First-principles data

Compound & Space group & Functional & Volume [Å³ per atom] & lab value \\
\hline
RbCrSe$_2$ & No. 119 & DFT-HSE06 & 29.1 & - \\
K2NiF4-type Ca2SiO4 & I4/mmm & MACE-MPA-0 (machine-learned potential) & 10.9 & Ca2SiO4 (P21/c): volume 12.33 Å³/atom (diffraction) \\
TaMn$_4$Ru & No. 216 & DFT-r2SCAN & 12.1 & - \\
WMo$_2$CoRu & No. 42 & DFT-HSE06 & 14.1 & - \\